PW91 run on Au2S (Pn-3m) finished: calculated min. direct gap = 2.127 eV
HSE06@PBE run on wurtzite CdSe, at 4 GPa finished: calculated min. direct gap = 1.602 eV [expt.: CdSe (P63mc) at ambient pressure: band gap 1.7 eV (bulk)]
GW (G0W0 from PBE) run on Bi₂Mg₂Ca (P3̄m1) finished: calculated min. direct gap = 1.108 eV
r2SCAN run on Cd₂MgTe₃ (I4̄m2) finished: calculated min. direct gap = 1.700 eV
HSE06@PBE run on CaAs₂O₆ (P3̄1m) finished: calculated min. direct gap = 5.692 eV
optB88-vdW run on InAgCs₂Cl₆ double perovskite (Fm3̄m) finished: calculated min. direct gap = 1.020 eV
r²SCANh run on HgPbO₂ (R3̄m) finished: calculated min. direct gap = 2.672 eV
HSE06@PBE run on LiBC (P6₃/mmc), at 6 GPa finished: calculated min. direct gap = 1.984 eV
GW (G0W0 from PBE) run on rhombohedral NaN₃, at 6 GPa finished: calculated min. direct gap = 7.989 eV
HSE06 run on argutite (GeO₂), -2.4% biaxial strain in the (001) plane finished: calculated min. direct gap = 3.854 eV [expt.: unstrained GeO2 (rutile, P42/mnm): band gap 4.6 eV (single crystal, spectroscopic ellipsometry)]
PBE run on lonsdaleite Si, +1.5% uniaxial strain along [11-20] finished: calculated min. direct gap = 0.793 eV [expt.: unstrained Si (Fd-3m): smallest direct gap 3.48 eV]
HSE06+D3(BJ) run on InN, at 5 GPa finished: calculated min. direct gap = 0.892 eV [expt.: InN (wurtzite, P63mc) at ambient pressure: band gap 0.7 eV (298 K, approximate)]
GFN1-xTB (tight binding) run on rock-salt AgBr (Fm-3m), at 4 GPa finished: calculated min. direct gap = 3.235 eV [expt.: AgBr (phase not stated) at ambient pressure: smallest direct gap 4.44 eV (4.2 K, exciton peak plus binding energy, optical absorption)]
HSE06@PBE run on CdTl₂Cl₄ (I4/mmm) finished: calculated min. direct gap = 3.985 eV
WC run on CaCN₂ (R3̄m), +1.5% biaxial strain in the (0001) plane, other dimensions held finished: calculated min. direct gap = 4.238 eV
PBE0 run on β-AgI (P6₃mc), at 4 GPa finished: calculated min. direct gap = 2.715 eV [expt.: AgI (P63mc) at ambient pressure: band gap 2.8 eV]
GW (G0W0 from PBE) run on GeSi₃ (P3m1) finished: calculated min. direct gap = 1.316 eV
PBEsol run on AlGaSb₂ (P4̄m2) finished: calculated min. direct gap = 0.489 eV
GW (G0W0 from PBE) run on C (Fd3̄m), -0.8% biaxial strain in the (001) plane finished: calculated min. direct gap = 7.316 eV [expt.: unstrained C (diamond, Fd-3m): smallest direct gap 7.3 eV (298 K)]
PBE run on NaI (Fm-3m) finished: calculated min. direct gap = 3.568 eV [expt.: band gap 5.9 eV (300 K, Tl-activated scintillator)]
HSE06@PBE run on cubic K₃Sb (Fm3̄m) finished: calculated min. direct gap = 1.353 eV [expt.: band gap 1.4 eV (cubic, p-type photocathode)]
GLLB-SC run on cubic CdS (F4̄3m), +2.4% biaxial strain in the (001) plane finished: calculated min. direct gap = 2.183 eV [expt.: unstrained CdS (cubic, F-43m): band gap 2.41 eV]
WC run on GaSb, at 1 GPa (remark: doubtful: the gap is so narrow that the bands may be crossed or inverted) finished: calculated min. direct gap = 0.106 eV [expt.: GaSb (zincblende, F-43m) at ambient pressure: band gap 0.75 eV (300 K, direct)]
PBE0@PBE run on TlKO₂ (R3̄m) finished: calculated min. direct gap = 2.881 eV